First-principles data

Within LDA, a sheet of As (+3% uniaxial strain in its plane, at right angles to a shortest lattice vector, other dimensions held) is found to have an electron effective mass of 0.05 m₀.
Pb3Si5 (P3m1) (+3% shear strain between [11-20] and [1-100]) was studied in LDA, where its near-Fermi-level density of states (DOS, window half-width ≈ 0.2 eV) equals 0.266 states/eV per atom, its strain energy equals 1.664 meV atom⁻¹ and its shearing stress (τ) equals 0.818 GPa.
PdAg3Au2Sn2 (Pm) was studied in PET-OMat-S (machine-learned potential), where its cell volume per atom equals 18.9 Å3/atom.
Al3AsSb2 (I-4m2) was studied in PBE+D3, where its electron effective mass equals 0.12 m₀.
Within GFN1-xTB (tight binding), a 2D slab of NbS$_{2}$ (biaxial strain ε$_{∥}$ = +3%) is found to have a lowest optical phonon frequency at Γ (imaginary shown as negative) of 166.8 cm^-1.
Within rev-vdW-DF2, ordered In$_{0.125}$Ga$_{0.875}$N (Cmm2) is found to have a crystallographic density D$_{x}$ of 6.231 g/cc, a mean nearest-neighbour distance of 1.926 Å, a length of lattice vector a of 6.745 Å, a lattice parameter b of 9.688 Å, a unit-cell edge length c of 5.831 Å and a ⟨d⟩ from the Ga site to its 3 NNs of 1.926 Å.
kyanite (Al2SiO5) (P-1) (at 4.5 GPa) was studied in r2SCAN, where its theoretical energy gap equals 6.87 eV. Experimentally, Al2SiO5 (kyanite, P-1) at ambient pressure has a band gap of 9.4 eV (300 K, normal-incidence specular reflectance).
Within vdW-DF-C09, beta-GaS (P6$_{3}$/mmc) ((0001) plane strained biaxially by +2%) is found to have a cell volume per atom of 22.2 Å3/atom. Measurements on unstrained GaS (P63/mmc) find a volume of 21.57 Å³/atom (diffraction).
A sheet of Ge2MoCrTe6 (+0.5% uniaxial strain in its plane, at right angles to a shortest lattice vector) was studied in PBE, where its E$_{vac}$ − E$_{CBM}$ equals 4.80 eV.
Within PBE, CdMnTi$_{2}$O$_{6}$ (R3) (+1.5% (0001) biaxial strain, out-of-plane dimension fixed) is found to have a maximum site-projected spin moment of 4.053 Bohr magnetons, a strain energy of 6.242 meV atom⁻¹ and a mean biaxial stress (tension positive) of 5.873 GPa.
Within r2SCAN+rVV10, Ni (I4/mmm) is found to have a theoretical energy gap of 0.00 eV. In experiments on Ni (Fm-3m), the band gap is 0 eV (a metal, no gap).
Within PET-MAD-S 1.6 (machine-learned potential), delta-WN (P-6m2) (at 4 GPa) (remark: without LO-TO splitting) is found to have a highest phonon wavenumber at q = 0 (without LO–TO splitting) of 454 cm^-1.
Within MACE-MPA-0 (machine-learned potential), SrSm (R$\bar{3}$m) is found to have a bulk modulus K of 21 GPa.
GeSi7 (Amm2) was studied in optB86b-vdW (remark: doubtful), where its electron effective mass equals 0.32 m₀.
Within MACE-MPA-0 (machine-learned potential), MgAl$_{2}$PbO$_{6}$ (P4/mmm) is found to have a cell volume per atom of 10.7 Å3/atom.
Pb2HfTiO6 (P4mm) (+0.8% biaxial strain in the (001) plane) was studied in MACE-MPA-0 (machine-learned potential), where its strain energy equals 0.914 meV atom⁻¹ and its mean biaxial stress (tension positive) equals 1.392 GPa.